1. wurtzite CdS: Stillinger-Weber (force field) (remark: without LO-TO splitting) highest-frequency Γ mode without LO–TO splitting 383 cm-1; vs observed: CdS (F-43m): highest zone-centre phonon 246 cm⁻¹ (film, 4.1 nm, 100 K, in situ resonant Raman)
2. TiSiC2 [#160], under biaxial strain of +1% in the (0001) plane: WC (remark: doubtful) effective mass of electrons 0.77 m_e
3. Mo2SiN [P4/mmm]: PBE volumetric mass density 7.441 g/cc, average distance from each atom to its closest neighbor 2.349 Å, lattice constant a 3.322 Å, c 4.730 Å, average of the 6 shortest interatomic distances from the Mo site 2.355 Å
4. SrPdZnGe2 [#119]: PBE (remark: doubtful) DOS within ~0.2 eV of E_F 0.346 states/eV per atom
5. ordered Cd0.625Mg0.375Te [#8]: PBE effective mass of electrons 0.10 m_e
6. CdSe [#225], under uniaxial strain of +3.6% in the [111] direction, other dimensions fixed: PBEsol computed energy band gap 0.0 eV; vs observed: unstrained CdSe (wurtzite, P63mc): band gap 1.75 eV (298 K)
7. Pb2TeS [Fmmm], at 4 GPa: PBEsol DOS within ~0.2 eV of E_F 0.337 states/eV per atom
8. MgGeSb2 [#160]: PBEsol volumetric mass density 4.480 g/cc, average distance from each atom to its closest neighbor 2.663 Å, lattice constant a 4.452 Å, c 22.05 Å, average of the 4 shortest interatomic distances from the Ge site 2.728 Å
9. WC-type MoN, under biaxial strain of +3% in the (0001) plane: PBEsol DOS within ~0.2 eV of E_F 0.558 states/eV per atom, mean carrier speed at the Fermi energy 6.016 10⁵ m/s, elastic strain energy 34.88 meV per atom, mean biaxial stress (tension positive) 18.43 GPa
10. NaLaZr2O6 [#123]: revPBE computed energy band gap 3.2 eV
11. ZnO [#123], under biaxial strain of -2.4% in the (001) plane: rVV10 lattice constant a 2.792 Å, c 3.504 Å, volumetric mass density 4.949 g/cc, average distance from each atom to its closest neighbor 1.974 Å, minimum first-shell coordination distance d_min of Zn 1.974 Å, largest Zn–ligand distance in the first coordination shell 1.974 Å; vs observed: unstrained ZnO (P63mc): density 5.67 g/cm³ (298 K)
12. Cu2ZnGeTe4 [#121]: LDA (remark: without LO-TO splitting) highest-frequency Γ mode without LO–TO splitting 224 cm-1
13. Hf3SnO8 [#38]: PBEsol hole effective mass (harmonic mean over directions) 1.448 m_e
14. Sr2ZrSnO6 [C2/m], +0.75% biaxial strain in the (001) plane: PBE elastic strain energy 1.117 meV per atom, mean biaxial stress (tension positive) 1.920 GPa
15. Fe2SSe [P21/m]: PET-OMat-S (machine-learned potential) max. Γ phonon freq. (computed cell) 437.6 cm-1
16. HfZrO4 [P-4m2], -2% uniaxial strain along [100]: PBE (remark: doubtful) hole effective mass (harmonic mean over directions) 1.244 m_e